{"compound": "Hg4MgSTe4", "space_group": "#44", "system": "-3% strain along the [001] axis, no transverse cell relaxation", "method": "MACE-MPA-0 (machine-learned potential)", "energy difference ΔE with respect to the unstrained lattice [meV per atom]": 4.622, "uniaxial tensile stress (negative in compression) [GPa]": -1.414}
{"compound": "As4Ga3In4P3", "space_group": "#160", "system": "-1.5% axial strain in the [0001] direction", "method": "DFT-PBEsol", "softest optical mode frequency at q = 0 (negative if unstable) [1/cm]": 28.98}
{"compound": "V2WSi2", "space_group": "P4/mbm", "method": "DFT-r2SCAN", "electronic density of states near the Fermi level (within about 0.2 eV) [states/eV per atom]": 0.699}
{"compound": "ordered HfSe1.5Te0.5", "space_group": "#156", "system": "-2.25% axial strain in the [1-100] direction", "method": "r²SCAN+D3(BJ)", "mean lateral strain ε_lat [%]": 0.429}
{"compound": "RhSbSr", "space_group": "#194", "method": "DFT-PBEsol", "remark": "without LO-TO splitting", "ω_max(Γ) [1/cm]": 225}
{"compound": "BaCu2Mg2", "space_group": "#139", "method": "PET-MAD-S 1.6 (machine-learned potential)", "elastic constant C44 [GPa]": 19.10, "polycrystalline Poisson's ratio ν (Hill average)": 0.343, "isotropic aggregate V_P [km s⁻¹]": 3.649, "polycrystalline shear wave velocity [km s⁻¹]": 1.783, "Debye temperature from elastic wave velocities [K]": 208.3}
{"compound": "Zr2PdSi2", "space_group": "Immm", "method": "SevenNet-0 (machine-learned potential)", "arithmetic mean of the Voigt and Reuss shear moduli [GPa]": 57.02, "Hill Young's modulus E_H [GPa]": 152.6, "polycrystalline Poisson's ratio ν (Hill average)": 0.338, "isotropic aggregate V_P [km s⁻¹]": 5.903, "polycrystalline shear wave velocity [km s⁻¹]": 2.923, "Debye temperature from elastic wave velocities [K]": 378.6}
{"compound": "AuCu4Hf", "space_group": "#216", "system": "P = 4 GPa", "method": "DFT-r2SCAN", "computed energy band gap [eV]": 0.0}
{"compound": "PdRuSc2", "space_group": "#123", "method": "DFT-r2SCAN", "mean carrier speed at the Fermi energy [10⁵ m/s]": 5.478, "free-carrier plasma energy averaged over all directions [eV]": 4.084, "ħω_p,ab [eV]": 3.643, "Drude plasma frequency for light polarized along c [eV]": 4.846, "directionally averaged resistivity–mean free path product [10⁻¹⁶ Ω m²]": 21.18, "ρλ figure of merit for basal-plane transport [10⁻¹⁶ Ω m²]": 25.12}
{"compound": "BaISe", "space_group": "#71", "method": "DFT-HSE06", "computed minimum direct energy gap [eV]": 3.093}
{"compound": "AgIn2PSe2", "space_group": "I-4m2", "method": "PET-MAD-S 1.6 (machine-learned potential)", "B_0 [GPa]": 53}
{"compound": "Ge2LaNbO8", "space_group": "#119", "method": "DFT-PBEsol", "volume [Å³/atom]": 13}
{"compound": "wurtzite GaAs", "space_group": "P63mc", "method": "DFT-r2SCAN", "remark": "doubtful: two programs disagree under PBEsol", "κ_L along the c axis at room temperature [W/m·K]": 39.64, "experiment": "GaAs (zincblende, F-43m): thermal conductivity 0.45 W/(cm K), or 45 W/(m K)"}
{"compound": "YHfPt4Si2", "space_group": "P-6m2", "method": "DFT-PBEsol", "B_0 [GPa]": 183}
{"compound": "Pb4SSeTe2", "space_group": "#160", "method": "DFT-r2SCAN", "remark": "doubtful", "average electron effective mass [m0]": 0.16}
{"compound": "GePdTi", "space_group": "#194", "method": "r²SCAN+D3(BJ)+SOC", "volume [Å³/atom]": 15, "experiment": "GePdTi (P-62m): volume 15.52 Å³/atom (293 K, diffraction)"}
{"compound": "inverse perovskite Ca3OSn", "system": "+2.25% (110) biaxial strain", "method": "DFT (LDA)", "volume [Å³/atom]": 22, "experiment": "unstrained Ca3OSn (Pm-3m): volume 22.59 Å³/atom (diffraction)"}
{"compound": "selenium oxydifluoride", "space_group": "#1", "system": "P = 3 GPa", "method": "rVV10", "softest optical mode frequency at q = 0 (negative if unstable) [1/cm]": 137.6}
{"compound": "Mg7S2Se3Te2", "space_group": "#160", "system": "-1% (0001) biaxial strain", "method": "MACE-MPA-0 (machine-learned potential)", "volume [Å³/atom]": 28}
{"compound": "Co2Ge2Y", "space_group": "#139", "method": "DFT-r2SCAN", "volume [Å³/atom]": 16}
{"compound": "C2HgN2S2", "space_group": "#12", "system": "P = 2 GPa", "method": "optPBE-vdW", "volume [Å³/atom]": 19, "experiment": "C2HgN2S2 (C2/m) at ambient pressure: volume 20.12 Å³/atom (diffraction)"}
{"compound": "Pb2SSe2Sn2Te", "space_group": "#8", "method": "DFT-r2SCAN", "remark": "without LO-TO splitting", "ω_max(Γ) [1/cm]": 179}
{"compound": "chalcostibite copper antimony disulphide", "space_group": "#62", "system": "P = 6 GPa", "method": "DFT-r2SCAN", "volume [Å³/atom]": 19, "experiment": "CuSbS2 (Pnma) at ambient pressure: volume 20.70 Å³/atom (diffraction)"}
{"compound": "InMg2Sc", "space_group": "#123", "method": "r²SCAN+SOC", "electronic density of states near the Fermi level (within about 0.2 eV) [states/eV per atom]": 0.530, "mean carrier speed at the Fermi energy [10⁵ m/s]": 5.855}
{"compound": "Sb2Se5Sn", "space_group": "#1", "method": "rVV10", "Debye temperature from elastic wave velocities [K]": 109.7}
{"compound": "elemental fluorine", "space_group": "#166", "system": "P = 1 GPa", "method": "rVV10", "remark": "doubtful: two programs disagree under rVV10", "volume [Å³/atom]": 12}
{"compound": "AsCa4ClSe2", "space_group": "#139", "method": "PBE0", "volume [Å³/atom]": 26}
{"compound": "PPb", "space_group": "#164", "method": "OFR2", "mean carrier speed at the Fermi energy [10⁵ m/s]": 7.572}
{"compound": "LiIrSe2", "space_group": "R-3m", "system": "+3% biaxial strain in the (11-20) plane", "method": "DFT-r2SCAN", "computed minimum direct energy gap [eV]": 1.177}
{"compound": "delta-yttrium(II) hydride", "space_group": "#225", "method": "DFT-HSE06", "ΔH_f [eV atom⁻¹]": -0.8, "experiment": "formation enthalpy -226 kJ/mol (from hydrogen-saturated metal and H2 gas, van't Hoff plot)"}
{"compound": "C3Si2Ti", "space_group": "#156", "method": "TM", "volume [Å³/atom]": 11}
{"compound": "Be2LiNaP2", "space_group": "#164", "method": "DFT-r2SCAN", "softest optical mode frequency at q = 0 (negative if unstable) [1/cm]": 110.3, "direction-averaged optical dielectric constant": 7.331, "directionally averaged long-wavelength refractive index": 2.708}